Computed values

PbZnF6 (R-3); DFT (r2SCAN); theoretical minimum direct band gap 2.55 eV
GdIr3O6 (C2/m); hybrid DFT (HSE06); theoretical minimum direct band gap 3.55 eV; theoretical energy gap including spin-orbit interaction 3.28 eV
PbHfCl6 (C2); hybrid DFT (HSE06); theoretical minimum direct band gap 5.06 eV; theoretical energy gap including spin-orbit interaction 4.53 eV
GaN3 (P-43m); hybrid DFT (HSE06); theoretical minimum direct band gap 4.42 eV; theoretical energy gap including spin-orbit interaction 4.39 eV; density ρ 0.55 g/cc; E_hull (compound itself excluded from the hull) 888 meV per atom
KBaYMoO6 (F-43m); hybrid DFT (HSE06); theoretical minimum direct band gap 3.21 eV
CdZn2Sb3 (P21/c); DFT (r2SCAN); theoretical minimum direct band gap 0.21 eV
PrCuO2 (R-3m); r²SCANh (remark: 4f levels left out); theoretical minimum direct band gap 3.55 eV
Sr3IrO6 (P21/c); hybrid DFT (HSE06); theoretical minimum direct band gap 2.09 eV; theoretical energy gap including spin-orbit interaction 1.84 eV
BN (F-43m); HSEsol; theoretical minimum direct band gap 10.65 eV; density ρ 3.58 g/cc; E_hull (compound itself excluded from the hull) -1281 meV per atom; vs experimental value: density 3.45 g/cm³ (cubic (borazon), single crystal); BN (hexagonal (layered), P63/mmc): smallest direct gap 6.42 eV (film, 300 K, photocurrent excitation spectroscopy)
NaBi3Se5 (C2/m); r²SCAN+rVV10; theoretical minimum direct band gap 1.13 eV
ordered Cd0.5Zn0.5O (I-42d); hybrid DFT (HSE06); theoretical minimum direct band gap 1.48 eV; density ρ 6.25 g/cc; E_hull (compound itself excluded from the hull) 30 meV per atom
Li2Zn2InGaP4 (P3m1); hybrid DFT (HSE06); theoretical minimum direct band gap 1.34 eV; density ρ 4.12 g/cc; E_hull (compound itself excluded from the hull) 72 meV per atom
CsW2(NO2)F14 (P-1); hybrid DFT (HSE06); theoretical minimum direct band gap 6.00 eV
RhTa13O34 (P-1); hybrid DFT (HSE06); theoretical minimum direct band gap 3.46 eV
SrLaZrTaO4N2 (P21); hybrid DFT (HSE06); theoretical minimum direct band gap 3.34 eV; theoretical energy gap including spin-orbit interaction 3.13 eV; density ρ 7.26 g/cc; E_hull (compound itself excluded from the hull) 43 meV per atom
Si4B12O13 (P-3m1); hybrid DFT (HSE06); theoretical minimum direct band gap 3.18 eV
CaTaNF4 (C2/c); r²SCANh; theoretical minimum direct band gap 2.89 eV; density ρ 4.93 g/cc
KBaBiUO7 (P21/m); hybrid DFT (HSE06); theoretical minimum direct band gap 3.21 eV; density ρ 6.79 g/cc; E_hull (compound itself excluded from the hull) 53 meV per atom
ZrTiRu2Rh2Al2 (I-42d); hybrid DFT (HSE06); theoretical minimum direct band gap 0.37 eV; density ρ 8.64 g/cc; E_hull (compound itself excluded from the hull) 11 meV per atom
Na3TaO4 (C2/c); hybrid DFT (HSE06); theoretical minimum direct band gap 6.43 eV
Ca4Tm9H4O8F15 (P63mc); hybrid DFT (HSE06) (remark: 4f levels left out); theoretical minimum direct band gap 3.77 eV
Rb6PtGe2O2S6 (P21/c); hybrid DFT (HSE06); theoretical minimum direct band gap 3.33 eV; theoretical energy gap including spin-orbit interaction 3.21 eV
CuMg2AlTe4 (I-4); hybrid DFT (HSE06); theoretical minimum direct band gap 2.57 eV
In2W3O12 (Pm); hybrid DFT (HSE06); theoretical minimum direct band gap 5.78 eV
Y4Zr3O12 (P-1); hybrid DFT (HSE06); theoretical minimum direct band gap 5.96 eV; theoretical energy gap including spin-orbit interaction 5.83 eV
Sb2O5 (C2/c); hybrid DFT (HSE06); theoretical minimum direct band gap 2.32 eV; theoretical energy gap including spin-orbit interaction 2.29 eV; vs experimental value: Sb2O5 (phase not stated): band gap 3.0 eV (anodic passive film on the metal)
BaCaCd2Sn2P4 (R3m); r²SCANh; theoretical minimum direct band gap 0.59 eV; density ρ 5.05 g/cc; E_hull (compound itself excluded from the hull) 34 meV per atom
RbLaSiO4 (P212121); hybrid DFT (HSE06); theoretical minimum direct band gap 6.48 eV; theoretical energy gap including spin-orbit interaction 6.48 eV
MgZn2Ti2Nb2O12 (R-3); hybrid DFT (HSE06); theoretical minimum direct band gap 5.01 eV; theoretical energy gap including spin-orbit interaction 4.96 eV; density ρ 5.05 g/cc; E_hull (compound itself excluded from the hull) 54 meV per atom
K2BaBeI6 (Cmc21); hybrid DFT (HSE06); theoretical minimum direct band gap 4.64 eV; theoretical energy gap including spin-orbit interaction 4.49 eV
Y2O3 (R-3c); hybrid DFT (HSE06); theoretical minimum direct band gap 6.22 eV; theoretical energy gap including spin-orbit interaction 6.10 eV; density ρ 5.18 g/cc; E_hull (compound itself excluded from the hull) 54 meV per atom; vs experimental value: Y2O3 (Ia-3): band gap 5.6 eV (approximate value), band gap 5.6 eV (approximate), density 5.045 g/cm³ (single crystal, 295 K)
Li5Zn2Ni3In5O15 (C2); hybrid DFT (HSE06); theoretical minimum direct band gap 3.37 eV